First-principles data

## WCl3Br in C2/m, I substituting for Cl (2-fold site), 16.7% I
GW (G0W0@r2SCAN) results
computed widest gap near the Fermi level: 1.154 eV
computed gap between filled and empty levels: 1.140 eV

## CuBC4N4 in P-43m, cubic, chlorine substituting for carbon, 1 out of 16
LDA results
computed widest gap near the Fermi level: 1.024 eV
computed gap between filled and empty levels: 1.024 eV

## CdZn2SSe2 in I-4m2, neutral H interstitial, 30-atom cell
r2SCAN50 results
remark: doubtful
computed widest gap near the Fermi level: 3.068 eV

## AcScTeO6 in P312, trigonal, neutral oxygen vacancy, 27-atom simulation cell
mBEEF results
computed widest gap near the Fermi level: 2.814 eV
computed gap between filled and empty levels: 2.814 eV

## YInO3 in P63cm
PBEsol+SOC results
computed widest gap near the Fermi level: 2.110 eV
computed gap between filled and empty levels: 2.110 eV
experiment: band gap = 3.8 eV (powder, diffuse reflectance edge)

## CsCaSbCl6 in P312, trigonal
DD-RSH-CAM results
computed widest gap near the Fermi level: 6.174 eV
computed gap between filled and empty levels: 6.174 eV

## Rb2Mn3Se4 (rubidium manganese selenide) in Ibam, orthorhombic, neutral selenium vacancy, 36-atom simulation cell
r2SCAN0 results
remark: not the ground state
computed widest gap near the Fermi level: 2.645 eV
computed gap between filled and empty levels: 2.645 eV
net spin moment of the cell: 60 μB
largest spin moment on one atom: 4.581 μB

## orthorhombic MgGeN2 in Pna21, Cd substituting for Mg, 25% Cd
r²SCAN results
computed widest gap near the Fermi level: 2.521 eV
computed gap between filled and empty levels: 2.521 eV
experiment: MgGeN2 (Pna21): band gap = 4.28 eV (film, optical transmittance)